r2SCAN gives AlCd₅Sc₆ in Cmmm a volume of 21.4 Å^3/atom.
r2SCAN predicts that the half-Heusler CuMgSb (331) surface in F-43m has a specific surface energy of 0.94 J m⁻².
r2SCAN predicts that NO₂Zr₆ in Pnnm has a surface energy for the energetically favored orientation and termination of 1.73 J m⁻² and a work function ϕ of the energetically favoured termination of the easiest-to-form crystal face of 3.01 eV.
r2SCAN predicts that the BiPd (11-20) surface in P6₃/mmc (slab: large) has a hydrogen adsorption energy calculated with the r²SCAN functional of -0.09 eV, a sulfur adsorption energy calculated with the r²SCAN functional of -0.38 eV and an E_ads(H) − E_ads(S) (r2SCAN) of 0.29 eV.
r2SCAN gives the C₂MoY (101) surface in Pnma a work function of 2.64 eV.
HSE06 (on a learned potential's structures, which DFT didn't relax again where its forces were small, with any size correction from that potential's own relaxations, and in HSE06's lattice) gives inverse trirutile Cr₂O₆Te a HSE06-calculated migration energy Em of Cu_i along the easiest route of 1.202 eV.
r2SCAN predicts that the (0001) surface of Sc2C in P-3m1 has a specific surface energy of 0.97 J m⁻².
r2SCAN gives AgCu₄ in P4/nmm a bulk elastic modulus of 144 GPa.
r2SCAN gives N₅Nb₄ in I4/m a surface energy for the energetically favored orientation and termination of 1.32 J m⁻².
r2SCANh predicts that Ag8Hg3Ge4OsTe8S8 in P1 has a volume of 26.7 Å^3/atom.
HSE06+D3 predicts that As₂BeK₄ in R-3m has an enthalpy of formation of -0.48 eV atom⁻¹.
r2SCAN gives CuCdAlS3 in C2221 a computed band gap Eg of 1.49 eV.
r2SCAN gives Sb₂Zr in I4/mcm a D_calc of 7.58 g cm⁻³, a signed distance to the hull of all other phases (positive above) of 32 meV atom⁻¹, a cohesion energy of 4.20 eV atom⁻¹ and a DOS(EF) of 0.12 per eV per atom.
r2SCAN gives the (101) surface of MoZn5 in Immm a specific surface energy of 1.66 J m⁻².
HSE06+D3 predicts that Cu₇O₃₂RuV₈ in P1 (remark: the magnetic order is undecided) has a net magnetization of 0.06 μ_B/atom.
r2SCAN predicts that O₇Rb₂U₂ in P2₁/c has a volume of 17.9 Å^3/atom. As measured, it has a volume of 17.53 Å³/atom (diffraction).